First-principles data

* scheelite-type LuVO4 in I41/a: r2SCAN ε$_{∞}$ 4.84, lowest zone-centre optical mode frequency 114 cm-1, ω$_{max}$(Γ) with LO–TO splitting 915 cm-1
* Sr$_{2}$ZnTeO$_{6}$ in C2/m: HSE06 ΔH$_{f}$ -2.1 eV atom⁻¹
* Hf$_{5}$Ga$_{3}$H in P6$_{3}$/mcm: r2SCAN ρ$_{calc}$ 11.82 g cm⁻³, energy relative to competing phases 47 meV per atom, cohesive energy 5.26 eV atom⁻¹, Fermi-level density of states 0.41 per eV per atom
* Rb$_{2}$C$_{3}$O$_{3}$ in P-62m: r2SCAN magnetization M 0.0 μ_B/atom
* ZrNiZn$_{2}$ in F-43m: r2SCAN ρ$_{calc}$ 7.93 g cm⁻³, energy relative to competing phases 49 meV per atom, cohesive energy 3.66 eV atom⁻¹, Fermi-level density of states 0.37 per eV per atom
* PbTiO$_{3}$ in R3m: r2SCAN V/N 13 Å³/atom; vs measured: PbTiO3 (P4mm): volume = 12.62 Å³/atom (298 K, diffraction)
* YBiTe in P4/nmm: r2SCAN+rVV10 magnetization M 0.0 μ_B/atom
* RbCa$_{2}$ScO$_{4}$ in Cmmm: r2SCAN+rVV10 magnetization M 0.0 μ_B/atom
* TaNbSe$_{2}$Cl$_{2}$ in P3m1: r2SCAN+D4 ρ$_{calc}$ 6.59 g cm⁻³
* ZnUO4 in Imma: r2SCAN+rVV10 theoretical band gap 2.0 eV
* La2YAl in P4/mmm: r2SCAN V/N 30 Å³/atom
* Tl$_{6}$O$_{2}$Se in P31m: r2SCAN+rVV10, averaged at 300 K avg. m$_{h}$* 0.42 m_e
* RbAuO$_{2}$ in Cmcm: G0W0 from r2SCAN (with r2SCAN's spin-orbit coupling added) theoretical min. direct gap (G0W0, incl. SOC) 4.57 eV, theoretical ΔE$_{g}$ (direct minus fundamental, SOC-corrected G0W0) 0.46 eV
* LiAg$_{3}$Te$_{4}$ in Pnma: r2SCAN+rVV10 V/N 26 Å³/atom
* Pb$_{5}$Al$_{2}$Te$_{8}$ in P-3m1: r2SCAN+rVV10 theoretical direct band gap 0.09 eV
* AgHg$_{2}$AsCl$_{2}$ in I-42d: r2SCAN, averaged at 300 K avg. m$_{h}$* 1.58 m_e